PBEsol predicts that fluorite-type PtAl$_2$ (Fm$\bar{3}$m) has a cell volume per atom of 17.1 A^3/atom. Experimentally, it has a volume of 17.20 Å³/atom (diffraction).
PBE gives Ca$_2$PI (R$\bar{3}$m) (uniaxial [11$\bar{2}$0] strain of +1.2%) a wavenumber of the lowest-lying optical phonon at the Brillouin zone centre (negative if imaginary) of 59.26 cm⁻¹, an orientationally averaged electronic relative permittivity ε$_r$,∞ of 5.908 and a long-wavelength refractive index n$_∞$ averaged over polarisation directions of 2.431.
PW91 gives ScCoSi (Pnma) (remark: doubtful: the average over energy may be far from the value at the Fermi level itself, and can even change the other way) a density of states within about 0.4 eV of the Fermi energy of 0.549 states/eV per atom.
GW (G₀W₀@PBE) gives RbAlO$_2$ (Fd$\bar{3}$m) a calculated smallest direct gap of 5.745 eV.